Sr$_3$V$_2$O$_5$H$_2$ (Immm, No. 71) by DFT (r2SCAN) (remark: not the ground state) → lattice constant a 3.656 Å, lattice constant b 3.884 Å, lattice constant c 20.80 Å
HfTi$_3$Al$_2$C$_2$ (P3m1, No. 156) by DFT (r2SCAN) → lattice constant a 3.114 Å, lattice constant c 13.87 Å
D024 TiPt$_3$, Cu-on-Pt substitution (Cu$_{Pt}$) (site 2 of 2), 1 out of 24 by DFT (r2SCAN) → lattice constant a 5.537 Å, lattice constant c 9.038 Å, mean distance from the doped site to its 12 nearest neighbours 2.749 Å, change in volume per atom -0.579 %
1:2 ordered perovskite barium cobalt tantalate by DFT (r2SCAN) → lattice constant a 5.771 Å, lattice constant c 7.112 Å; vs observed: a = 5.775, c = 7.091 Å (hexagonal (trigonal) triple perovskite, 300 K, powder XRD)
ordered Ga$_{0.5}$Al$_{0.5}$Sb (P$\bar{4}$m2, No. 115) by DFT (r2SCAN) → lattice constant a 4.354 Å, lattice constant c 18.46 Å
ordered Sn$_{0.375}$Ge$_{0.375}$Si$_{0.25}$ (R3m, No. 160) by DFT (r2SCAN) → lattice constant a 4.192 Å, lattice constant c 41.76 Å
GaB$_3$N$_3$P (P3m1, No. 156), S-on-N substitution (S$_{N}$) (next to 1 B), 3.7% S doping by DFT (r2SCAN) → lattice constant a 2.909 Å, lattice constant c 9.712 Å, mean distance from the doped site to its nearest neighbour 1.851 Å, change in volume per atom 2.032 %
scandium monotelluride (ScTe) (P6$_3$/mmc, No. 194), Cu-on-Sc substitution (Cu$_{Sc}$), 1 out of 16 by DFT (r2SCAN) → lattice constant a 4.132 Å, lattice constant c 13.76 Å, mean distance from the doped site to its 6 nearest neighbours 2.886 Å, change in volume per atom 0.120 %